First-principles data

Compound  Space group  experimental value  Method  Volume [Å^3/atom]
AlTi₂Ge₃  Amm2  -  r2SCAN+rVV10  16
chalcopyrite cadmium silicon arsenide  -  -  r2SCAN meta-GGA  24
AgZn3GaS5  P1  -  r2SCAN meta-GGA  20
MnSmCsSe₃  Cmcm  volume 31.32 Å³/atom (153 K, diffraction)  r2SCAN+rVV10  31
CdI2-type MgBr2  P-3m1  -  HSE06+D3  26
ScSbSe₃  R3m  -  r2SCAN+rVV10  26
Y₂SeS₂  Pnma  -  r2SCAN meta-GGA  23
Al₆Zn₃La₂  P6̄2m  -  r2SCAN meta-GGA  20
BeHCl  C2/m  -  r2SCAN+rVV10  16
GaZn₃TlO₆  R3m  -  r2SCAN meta-GGA  12
GaHo₄Ge₃  Pmm2  -  r2SCAN meta-GGA  22
Ba₂Te₃  P1̄  -  r2SCAN meta-GGA  43